DFT results

According to r2SCAN+rVV10, rhombohedral KNbCl₆ (potassium niobium chloride) (space group R3, No. 146) has a formation energy from the elements of -1.78 eV per atom. At the DFT-r2SCAN level, BaCu8P4 (space group I4/m) shows an atomic volume of 15.2 Å³/atom. In the lab, BaCu8P4 (I4/m) shows a volume of 15.49 Å³/atom (diffraction). At the DFT-r2SCAN level, rhombohedral Hf-Fe compound HfFe₅ (space group R3̄m, No. 166) shows an atomic volume of 13.4 Å³/atom. At the r2SCAN+U level, BiInO3 (space group R3c) shows a formation energy from the elements of -1.62 eV per atom. At the r2SCAN+rVV10 level, orthorhombic K₂SiO₃ (space group Cmcm, No. 63) shows a formation energy from the elements of -2.56 eV per atom. Experiment gives K2SiO3 (phase not stated) a formation enthalpy of -365.9 kcal/mol, or -2.644 eV/atom (298 K). According to DFT-r2SCAN, TlNb2CTe2 (space group P-3m1) has a G of 25.6 GPa and a Young's modulus E of 67.2 GPa. At the r2SCAN+U level, α-Fe2O3 (space group R-3c) shows a FM stabilisation energy with both spin configurations on a common structure of -266.8 meV per magnetic atom, a Δ(E_AFM − EFM) per +1% volumetric strain of 8.20 meV per magnetic atom, a relative volume excess of the ferromagnetic state over the antiparallel spin state of 2.24 % and a ratio of magnetic moment magnitudes, parallel to antiparallel spin order of 1.03. According to r2SCAN+rVV10, cubic Ag₃MgPS (space group F4̄3m, No. 216) has an atomic volume of 17.9 Å³/atom. According to DFT-PBE, PrZn3As3 (space group P63/mmc) has a formation energy from the elements of -0.54 eV per atom. According to DFT-r2SCAN, orthorhombic MnFeB (manganese iron boride) (space group Fmmm, No. 69) (treated as non-magnetic) has an atomic volume of 8.4 Å³/atom. At the DFT-HSE06 level, monoclinic LiScHfO₄ (lithium scandium hafnium oxide) (space group P2/m, No. 10) shows a formation energy from the elements of -3.19 eV per atom. According to r2SCAN+rVV10, bcc Bi has a D_calc of 11.36 g/cm^3, an E_hull (compound itself excluded from the hull) of 187 meV atom⁻¹, a cohesive energy (E_coh) of 2.36 eV per atom and a DOS at the Fermi level of 0.62 per eV per atom. Measurements on Bi (A7, R-3m) find a density of 9.8 g/cm³ (293 K). Measurements on Bi (R-3m) find a cohesive energy of 50 kcal/mol (298 K). At the DFT-r2SCAN level, orthorhombic Li₂AgNbO₄ (lithium silver niobium oxide) (space group Pmn2₁, No. 31) shows an atomic volume of 12.8 Å³/atom. At the PBE+U level, orthorhombic FeLiPO₄ (space group Cmcm, No. 63) shows a max. atomic moment of 3.43 Bohr magnetons, a μ_0M_s of 0.00 T and an E(lowest non-FM order) − E(FM) of -5 meV per magnetic atom. In the lab, FeLiPO4 (olivine, Pnma) shows an ordered moment of 3.8 μB (for Fe, neutron diffraction). In the lab, FeLiPO4 (orthorhombic olivine, Pnma) shows a saturation moment per atom of 0.6286 μB (single crystal, in a saturating field, 5 K, pulsed-field magnetization). According to r2SCAN+U, with Yb³⁺ and U = 5 eV, cubic Yb₂MnSe₄ (ytterbium manganese selenide) (space group Fd3̄m, No. 227) (U: 5, valence: 3) has a highest filled 4f level in r2SCAN+U of -5.7 eV and a lowest empty 4f level in r2SCAN+U of 0.1 eV. According to DFT-r2SCAN, tetragonal EuMn₂Ge₂ (europium manganese germanide) (space group I4/mmm, No. 139) has an atomic volume of 19.3 Å³/atom. At the DFT-r2SCAN level, tetragonal K₂CdPdF₆ (potassium cadmium palladium fluoride) (space group P4/mmm, No. 123) shows an atomic volume of 16.2 Å³/atom. According to HSEsol, monoclinic RbBiHf₂O₆ (rubidium bismuth hafnium oxide) (space group Cm, No. 8) has a calculated energy gap of 5.06 eV. According to DFT-r2SCAN, tetragonal ZrUBaCsO₆ (space group P4̄2₁m, No. 113) has a formation energy from the elements of -3.30 eV per atom. According to DFT-r2SCAN, ThTaN3 (space group Pnma) has a bulk modulus B of 257 GPa. At the PBEsol, at 300 K with vibrations level, tetragonal Rb-Sr-Bi compound RbSrBi (space group P4/nmm, No. 129) shows a vibrationally corrected PBEsol equilibrium volume at 300 K of 48.36 Å³/atom. At the DFT-r2SCAN level, tetragonal Li₂ZnO₂ (lithium zinc oxide) (space group I4₁/acd, No. 142) shows a calculated energy gap of 2.31 eV. According to r2SCAN+rVV10, tetragonal Tl₂HgHfS₄ (thallium mercury hafnium sulfide) (space group I4̄2m, No. 121) has an atomic volume of 25.2 Å³/atom. According to a learned potential, harmonic, on a structure that the potential relaxed and DFT didn't, monoclinic Tl₈Co₃Cl₁₄ (thallium cobalt chloride) (space group C2, No. 5) has a minimum optical mode frequency at Γ from a machine-learning force field (MLFF, imaginary modes negative) of 15 cm^-1, an ω_max(Γ) (MLIP, no LO-TO splitting) of 334 cm^-1, a lowest phonon frequency at cell-doubling wavevectors from a machine-learning potential (negative if imaginary) of 8 cm^-1, a most negative phonon frequency (MLIP, 0 if no imaginary modes) of 0 cm^-1, a phonon ω_max (MLIP) of 334 cm^-1 and an average phonon frequency from a machine-learning interatomic potential of 114 cm^-1. At the DFT-r2SCAN level, orthorhombic RbTaWO₆ (rubidium tantalum tungsten oxide) (space group Imma, No. 74) shows a formation energy from the elements of -2.69 eV per atom. At the DFT-r2SCAN level, trigonal NiVN (nickel vanadium nitride) (space group P3m1, No. 156) shows a max. atomic moment of 0.79 Bohr magnetons, a μ_0M_s of 0.24 T, an abs(P(EF)) of 5 % and an E(lowest non-FM order) − E(FM) of 23 meV per magnetic atom. According to r2SCAN+rVV10, Cs2PbZnF6 (space group Fm-3m) has an atomic volume of 17.9 Å³/atom. According to DFT-HSE06, K2NiF4-type Ca₂GeO₄ has a formation energy from the elements of -2.52 eV per atom. At the DFT-r2SCAN level, monoclinic Sr-Pd-Zn compound Sr₃Pd₅Zn₄ (space group C2/m, No. 12) shows a G of 30 GPa and a Young's modulus E of 80 GPa. At the DFT-HSE06 level, tetragonal Cs-Hg-Sn compound Cs₂HgSn₂ (space group P4̄2m, No. 111) shows a calculated energy gap of 0.00 eV. At the DFT-r2SCAN level, LaAcUO6 (space group P3m1) shows a formation energy from the elements of -3.64 eV per atom. According to DFT-r2SCAN, orthorhombic LiBH₄ (space group Cmc2₁, No. 36) has a r2SCAN-calculated ε_inf of 2.45.